DFT results

At the DFT (r2SCAN) level, CaBi (P63/mmc) (-1.6% biaxial strain in the (0001) plane) shows a lattice parameter a of 4.817 Å, a length of lattice vector c of 6.736 Å, a crystallographic density D_x of 6.110 g/cm^3, a mean nearest-neighbour (NN) spacing of 3.251 Å, a smallest first-neighbour distance of calcium of 3.251 Å and a d_max from Ca to its first coordination shell of 3.251 Å.
At the hybrid DFT (HSE06) level, tetragonal CsLiMnTe2 (I-4m2) (biaxial ε_∥ = +0.8%, (001) plane) (remark: not the ground state) shows a lattice parameter a of 4.652 Å, a length of lattice vector c of 15.63 Å, a crystallographic density D_x of 4.419 g/cm^3, a mean nearest-neighbour (NN) spacing of 3.048 Å, a smallest first-neighbour distance of cesium of 4.041 Å and a d_max from Cs to its first coordination shell of 4.041 Å.
At the DFT (r2SCAN) level, tetragonal TiTaN (P4/mmm) shows a lattice parameter a of 2.934 Å, a length of lattice vector c of 4.404 Å, a crystallographic density D_x of 10.63 g/cm^3 and a mean nearest-neighbour (NN) spacing of 2.117 Å.
According to HSE06+D3, triclinic C2BrNO (P-1) (under 3 GPa) has a lattice parameter a of 3.746 Å, a b-axis lattice constant of 6.682 Å, a length of lattice vector c of 7.116 Å, a crystallographic density D_x of 2.781 g/cm^3, a mean nearest-neighbour (NN) spacing of 1.313 Å and a smallest first-neighbour distance of oxygen of 1.192 Å.
When Zn2SiO4 (I-42d) is measured, a = 7.007, c = 6.464 Å (diffraction structure refinement). When Zn2SiO4 (willemite, R-3) is measured, the density is 3.9 g/cm³. According to hybrid DFT (HSE06), Zn2SiO4 (I-42d) has a lattice parameter a of 7.030 Å, a length of lattice vector c of 6.471 Å, a crystallographic density D_x of 4.628 g/cm^3, a mean nearest-neighbour (NN) spacing of 1.731 Å and a mean Si–neighbor distance (4 nearest neighbors) of 1.636 Å.
According to DFT (r2SCAN), rhombohedral BaPd2Ga (R-3m) has a lattice parameter a of 4.419 Å, a crystallographic density D_x of 7.376 g/cm^3 and a mean nearest-neighbour (NN) spacing of 2.773 Å.
At the DFT (r2SCAN) level, monoclinic Ca2SnF8 (C2/m) shows a lattice parameter a of 9.646 Å, a b-axis lattice constant of 7.324 Å, a length of lattice vector c of 4.542 Å, a crystallographic density D_x of 3.831 g/cm^3, a mean nearest-neighbour (NN) spacing of 2.065 Å and a β (conventional cell) of 108.6 deg.
According to DFT (r2SCAN), trigonal Hf3C2N (P-3m1) has a lattice parameter a of 3.258 Å, a length of lattice vector c of 7.978 Å, a crystallographic density D_x of 12.99 g/cm^3, a mean nearest-neighbour (NN) spacing of 2.281 Å, a smallest first-neighbour distance of nitrogen of 2.325 Å and a d_max from N to its first coordination shell of 2.325 Å.